Simulation summary

DFT (PBE) gives rutile tin(IV) oxide an elastic constant C33 of 377.5 GPa, an elastic constant C44 of 84.84 GPa, a Poisson's ratio (Hill average) of 0.290, a longitudinal speed of sound in a polycrystal of 6.564 km/s, a transverse speed of sound in a polycrystal of 3.568 km/s and an elastic Debye temperature of 509.4 K. As measured, it has a C33 of 449.6 GPa (cassiterite (rutile structure), 298 K), a C44 of 103.1 GPa (cassiterite (rutile structure), 298 K), a Poisson's ratio of 0.29 (298 K), a longitudinal speed of sound of 6.95 km/s (cassiterite, mean value for mineral), a transverse speed of sound of 3.4 km/s (cassiterite) and a Debye temperature of 570 K.
DFT (PBEsol) predicts that AlB2-type tantalum diboride has a volume of 9.1 Å³/atom. Measurements on TaB2 (P6/mmm) find a volume of 8.98 Å³/atom (diffraction).
PET-OMAD-S (machine-learned potential) gives CdSnSbBi (space group R3m) a volume of 35.6 Å³/atom.
SevenNet-0 (machine-learned potential) predicts that K2Li8TaNbO10 (space group P1) (under biaxial strain of +1.6% in the (010) plane) has a volume of 11.7 Å³/atom.
DFT-LDA gives TaZrS4 (space group P-6m2) (in the TaMoS4 lattice) a density of states within about 0.2 eV of the Fermi level of 0.438 states/eV per atom.
PBE+D3 gives a 2D sheet of SrBi2O4 a hole mass (harmonic mean over directions) of 2.548 m_e.
r2SCAN meta-GGA predicts that Sr2HfGeO6 (space group Fm-3m) has a formation energy of -3.08 eV/atom.
r2SCAN meta-GGA predicts that TaW4N5 (space group R-3m) (at 8 GPa) has a density of states within about 0.2 eV of the Fermi level of 0.615 states/eV per atom.
revPBE predicts that Y2Sc2AlN5 (space group Cm) has an electron effective mass of 0.28 m_e.
BLYP predicts that SrZrO3 (strontium zirconium oxide) (space group Pm-3m) (at 5 gigapascals) has a volume of 14.4 Å³/atom. Measurements on SrZrO3 (Pnma) at ambient pressure find a volume of 13.79 Å³/atom (diffraction).
DFT (PBEsol) gives ReMn5Pt2 (space group Amm2) (uniaxial strain ε = -1.6% along [001]) a longest distance from Pt to its first shell of neighbours of 2.662 Å and a mean transverse strain of 0.419 %.
DFT (PBE) predicts that ZrNbCN (space group P4mm) (+1.5% uniaxial strain along [001]) has a lattice constant a of 3.212 Å, a lattice constant c of 18.45 Å, a density of 7.332 g/cm³, a mean distance to the nearest neighbour of 2.260 Å, a shortest distance from Nb to its first shell of neighbours of 2.223 Å and a longest distance from Nb to its first shell of neighbours of 2.392 Å.
PET-OMAD-S+D3(BJ) (machine-learned potential) gives Mo4Se4TeS3 (space group Cm) (+3% uniaxial strain along [100]) an energy relative to the unstrained cell of 3.588 meV/atom and a uniaxial stress, positive in tension of 1.895 GPa.
SCAN gives GeSi13 (space group R3) a volume of 20.2 Å³/atom.
DFT (PBE) gives a 2D sheet of HfSTe an electron affinity of 5.18 eV.
DFT (PBEsol) gives SnCdO2 (space group P4mm) a hole mass (harmonic mean over directions) of 0.685 m_e.
DFT (PBEsol) gives CSi3 (space group P3m1) a volume of 14.4 Å³/atom.
r2SCAN meta-GGA gives LaSO (space group Cmce) (-0.75% uniaxial strain along [100]) (remark: doubtful) a hole mass (harmonic mean over directions) of 0.942 m_e.
DFT (PBEsol) gives PbTiO2Te (space group I4mm) a volume of 17.3 Å³/atom.
r2SCAN+rVV10 gives NaF (sodium fluoride) (space group F-43m) a volume of 15.9 Å³/atom. When NaF (Fm-3m) is measured, the volume is 12.49 Å³/atom (341 K, diffraction).
DFT (PBEsol) gives MnFePtNi (space group P4mm) a mean Fermi velocity of 3.546 10⁵ m/s, a largest spin moment on one atom of 3.305 μB, a shear modulus (Hill average) of 91.67 GPa, a Young's modulus (Hill average) of 238.1 GPa, an elastic constant C11 of 348.0 GPa and an elastic constant C12 of 69.67 GPa.
DFT (PBEsol) gives RbAu3Se2 (space group P-3m1) a lattice constant a of 6.043 Å, a density of 8.208 g/cm³ and a mean distance to the nearest neighbour of 2.660 Å. Measurements on it find a = 6.112 Å (single crystal, single-crystal diffraction).
DFT-LDA predicts that Cs4TiSe4 (space group P-43m) (remark: without LO-TO splitting) has a highest zone-center phonon of 340 cm-1.
PW91 predicts that CuAu-ordered GaAs0.5Sb0.5 (space group P-4m2) (uniaxial strain ε = -1% along [001]) has a volume of 27.2 Å³/atom.